Calculations on GeO2 (I41/amd) with DFT (PBE) yield a D_calc of 5.330 g cm⁻³, an average nearest-neighbor distance of 1.892 angstrom, an a-axis lattice constant of 3.765 angstrom, a cell length c of 9.200 angstrom and a shortest interatomic distance involving Ge of 1.892 angstrom. In the lab, GeO2 (tetragonal, P42/mnm) shows a density of 6.24 g/cm³.
Calculations on Li2AuAsS4 (P-42m) with DFT (PBE) yield a theoretical band gap of 0.29 eV.
Calculations on CuCl2 (Pnnm) with rev-vdW-DF2 yield a mean atomic volume of 22.6 Å3/atom. When CuCl2 (C2/m) is measured, the volume is 21.92 Å³/atom (diffraction).
With DFT (PBE), we obtain for ordered Al0.75Sc0.25N (P-43m) (uniaxially strained by +1.6% along [110]) a D_calc of 3.227 g cm⁻³, an average nearest-neighbor distance of 1.948 angstrom, a smallest first-neighbour distance of nitrogen of 1.931 angstrom, a longest center-to-vertex distance in the N coordination polyhedron of 2.070 angstrom and an average transverse strain of -0.475 %.
Calculations on AlNiLi2O4 (C2/m) with SevenNet-l3i5 (machine-learned potential) yield a wavenumber of the lowest-lying optical phonon at the Brillouin zone centre (negative if imaginary) of -105.5 cm-1.
Calculations on WTa6Ge7 (C2/m) with DFT (PBEsol) yield an electronic density of states near the Fermi level (within about 0.4 eV) of 0.554 states/eV per atom.
With DFT (PBE), we obtain for CdBa3F8 (Pm-3m) (remark: without LO-TO splitting) a maximum zone-center phonon frequency (no LO-TO splitting) of 326 cm-1.
Calculations on NiCaCl5 (C2/c) with PET-OMat-S (machine-learned potential) yield a mean atomic volume of 23.9 Å3/atom.
With r²SCAN0, we obtain for MnCl2 (C2/m) a maximum site-projected spin moment of 4.595 Bohr magnetons.
Calculations on tetragonal Fe2BaAs2 (I4/mmm) ((001)-plane biaxial strain: +1.2%) with MACE-MPA-0 (machine-learned potential) yield a strain-induced change in total energy of 1.374 meV atom⁻¹ and a half-trace of the in-plane stress tensor (compression negative) of 0.957 GPa.
Calculations on a two-dimensional (2D) nanosheet of ordered WS1.5Se0.5 (strained -1% along both in-plane axes) with DFT (PBE) (remark: doubtful) yield an ionization energy of 5.71 eV.
With r2SCAN meta-GGA, we obtain for Al2TeSe (P3m1) an electron effective mass m* of 0.65 m_0.
Calculations on Zn6SeS2Te3 (P31m) ((0001)-plane biaxial strain: +0.8%) with Stillinger-Weber (force field) yield a mean atomic volume of 24.9 Å3/atom.
With GFN1-xTB (tight binding), we obtain for ordered MoS1.5Se0.5 (P3m1) (+3.6% [11-20] uniaxial strain, lateral dimensions fixed) (remark: doubtful: it relaxed to a cell whose proportions differ from the given one's by over 8%) a theoretical band gap of 0.53 eV. In the lab, MoS1.5Se0.5 (alloy, P63/mmc) shows an optical gap of 1.79 eV (1 layer, photoluminescence).
With r²SCAN+rVV10, we obtain for InAuCa6 (C2/m) an electronic density of states near the Fermi level (within about 0.2 eV) of 0.941 states/eV per atom.
With DFT (PBE), we obtain for beta-NaFeO2-type ZnGeN2 an a-axis lattice constant of 5.511 angstrom, a b-axis length of 6.496 angstrom, a cell length c of 5.249 angstrom, a D_calc of 5.869 g cm⁻³, an average nearest-neighbor distance of 1.919 angstrom and a shortest interatomic distance involving Zn of 2.049 angstrom. In experiments on it, a = 6.44, b = 5.467, c = 5.191 Å (ordered orthorhombic, wurtzite-derived, Pna21 setting, x-ray diffraction, on the paper's own axes).